Simulation summary

boron carbide (Cm) by HSE06 -> a 8.732 angstrom, lattice parameter b 5.579 angstrom, length of lattice vector c 5.030 angstrom, β angle 118.82 degrees
cadmium telluride by BLYP -> a 6.763 angstrom; vs experimental value: a = 6.482 Å (zinc blende)
demicheleite-(Cl) (bismuth sulfochloride) by HSEsol -> a 7.660 angstrom, lattice parameter b 3.948 angstrom, length of lattice vector c 10.253 angstrom; vs experimental value: a = 7.751, b = 3.995, c = 9.992 Å (diffraction, on the paper's own axes)
Na₃Sn₂ClF₆ (R3̄c) by AM05 -> a 5.818 angstrom, length of lattice vector c 44.154 angstrom; vs experimental value: a = 5.741, c = 43.503 Å (296 K, X-ray diffraction)
Li2B4O7 (I41cd) by PBE -> a 9.561 angstrom, length of lattice vector c 10.897 angstrom; vs experimental value: a = 9.477 Å
mercurous fluoride (I4/mmm) by r²SCAN-L -> a 3.708 angstrom, length of lattice vector c 11.029 angstrom; vs experimental value: a = 3.673, c = 10.884 Å
rhenium silicide (Re₄Si₇) (Cm) by HSE06+D3 -> a 22.803 angstrom, lattice parameter b 3.087 angstrom, length of lattice vector c 8.197 angstrom, β angle 92.63 degrees
α-beryllium bromide by AM05 (remark: it relaxed far from the starting structure) -> a 9.152 angstrom, lattice parameter b 15.998 angstrom, length of lattice vector c 5.548 angstrom; vs experimental value: a = 5.569, b = 10.405, c = 5.543 Å (diffraction, on the paper's own axes)
roquesite (copper indium sulfide) by RPBE -> a 5.647 angstrom, length of lattice vector c 11.376 angstrom; vs experimental value: a = 5.51, c = 11.06 Å (experimental value quoted from Hahn et al.)
Li2GeO3 (Cmc21) by AM05 -> a 9.658 angstrom, lattice parameter b 5.498 angstrom, length of lattice vector c 4.874 angstrom; vs experimental value: a = 9.634, b = 5.481, c = 4.843 Å (diffraction, on the paper's own axes)
sapphire (alumina) by PBE -> a 4.809 angstrom, length of lattice vector c 13.124 angstrom; vs experimental value: a = 4.758, c = 12.991 Å (sapphire, 298 K)
α-tin monoxide (P4/nmm) by r2SCAN -> a 3.812 angstrom, length of lattice vector c 4.945 angstrom; vs experimental value: a = 3.81 Å (tP4)
ZnWO4 (P2/c) by r2SCAN -> a 4.678 angstrom, lattice parameter b 5.723 angstrom, length of lattice vector c 4.919 angstrom; vs experimental value: a = 4.68, b = 5.712, c = 4.933 Å (wolframite, powder x-ray diffraction, on the paper's own axes)
intermetallic Cu₂NiSn (Fm3̄m) by r²SCAN0 -> a 5.985 angstrom; vs experimental value: a = 5.966 Å
orpiment (arsenic trisulfide) (P2₁/c) by HSE06 (remark: it relaxed far from the starting structure) -> a 4.687 angstrom, lattice parameter b 11.069 angstrom, length of lattice vector c 12.070 angstrom, β angle 112.59 degrees; vs experimental value: a = 4.263, b = 9.606, c = 12.184 Å (monoclinic alpha (orpiment), 300 K, P21/c setting, synchrotron powder XRD, on the paper's own axes)
orthorhombic platinum monogermanide by OFR2 -> a 5.753 angstrom, lattice parameter b 3.706 angstrom, length of lattice vector c 6.085 angstrom; vs experimental value: a = 5.732, b = 3.701, c = 6.088 Å (diffraction, on the paper's own axes)